DFT results

TlBr2 (thallium bromide) (Pnna) by HSE06 -> net magnetization 0.00 Bohr magnetons per atom
intermetallic AcHgTl (P63/mmc) by r2SCAN+rVV10 -> net magnetization 0.00 Bohr magnetons per atom
La2SnO5 (lanthanum tin oxide) (Pnma) by HSE06 -> net magnetization 0.00 Bohr magnetons per atom
intermetallic Th2Cu5Al5 (Pmmm) by r2SCAN -> net magnetization 0.00 Bohr magnetons per atom
orthorhombic YMnO3 by r2SCAN+U -> net magnetization 0.80 Bohr magnetons per atom [measured: YMnO3 (hexagonal, P63cm): saturation moment per atom = 0.04 μB (in a saturating field, average per Mn over oxygen-deficient strained film on Al2O3 with coexisting ferromagnetic and antiferromagnetic regions, SQUID magnetometry)]
Cu2HgSnTe3Se (Cm) by r2SCAN -> net magnetization 0.00 Bohr magnetons per atom
TeS2 (R-3m) by HSE06 -> net magnetization 0.00 Bohr magnetons per atom
BaGa2O4 (barium gallium oxide) (P63) by r2SCANh -> net magnetization 0.00 Bohr magnetons per atom
Ho2Mn2O7 pyrochlore by r2SCAN+U (remark: 4f moments left out) -> net magnetization 0.55 Bohr magnetons per atom [measured: saturation moment per atom = 1.218 μB (powder, 5 K, magnetization versus field)]
K2AgRhI6 (potassium silver rhodium iodide) (P-3m1) by r2SCAN+rVV10 -> net magnetization 0.00 Bohr magnetons per atom
BeAs2 (beryllium arsenide) (I4122) by r2SCAN+rVV10 -> net magnetization 0.00 Bohr magnetons per atom
Fe6Si2B (P-62m) by r2SCAN -> net magnetization 1.48 Bohr magnetons per atom